Calculated properties

| Crystal | Space group | System | experimental value | Method | Remark | Highest phonon wavenumber at q = 0 (without LO–TO splitting) [cm^-1] |
|---|---|---|---|---|---|---|
| Al₄SiC₄ | No. 186 | - | - | r2SCAN | without LO-TO splitting | 914 |
| zinc-blende GaSb | - | +1.2% shear strain between [001] and [110] | GaSb (F-43m): highest zone-centre phonon = 226 cm⁻¹ (by Raman scattering, on a bulk sample) | r2SCAN | without LO-TO splitting | 225 |